First-principles data

With mBEEF, we obtain for SnPtS$_4$ [P-4m2] (remark: doubtful) a hole effective mass (harmonic mean over directions) of 1.044 m_e.
With SCAN, we obtain for TaMo$_2$S$_4$ [C2/m] (remark: doubtful: it includes the strain energy of another functional's geometry) an E$_{form}$ of -0.79 eV/atom.
Calculations on YGa [Cmcm] with MACE-MPA-0 (machine-learned potential) yield an E$_{form}$ of -0.69 eV/atom. Measurements on it find a formation enthalpy of -140 kJ/mol (powder, high-temperature direct synthesis calorimetry).
Calculations on copper silver sulfide [Cmcm] with BLYP (remark: doubtful: it includes the strain energy of another functional's geometry) yield an E$_{form}$ of -0.11 eV/atom.